Calculated properties

Measurements on Ba2ZnMoO6 (Fm-3m) at ambient pressure find a highest zone-centre phonon of 785 cm⁻¹ (powder, Raman). When double perovskite Ba₂ZnMoO₆ (pressurized to 16 GPa) is calculated with r2SCAN meta-GGA (remark: without LO-TO splitting), the maximum zone-center phonon frequency (no LO-TO splitting) is 862 cm-1. We ran DFT (PBE) on ZrN (zirconium mononitride) in P6₃/mmc, No. 194 (remark: without LO-TO splitting) and found that its maximum zone-center phonon frequency (no LO-TO splitting) is 617 cm-1. We ran MACE-MPA-0 (machine-learned potential) on Co1 Ni1 Ru2 in R-3m, No. 166 (remark: without LO-TO splitting) and found that its maximum zone-center phonon frequency (no LO-TO splitting) is 199 cm-1. We ran DFT-LDA on monoclinic nickel diphosphide (-1.6% biaxial strain parallel to (100)) (remark: without LO-TO splitting) and found that its maximum zone-center phonon frequency (no LO-TO splitting) is 503 cm-1.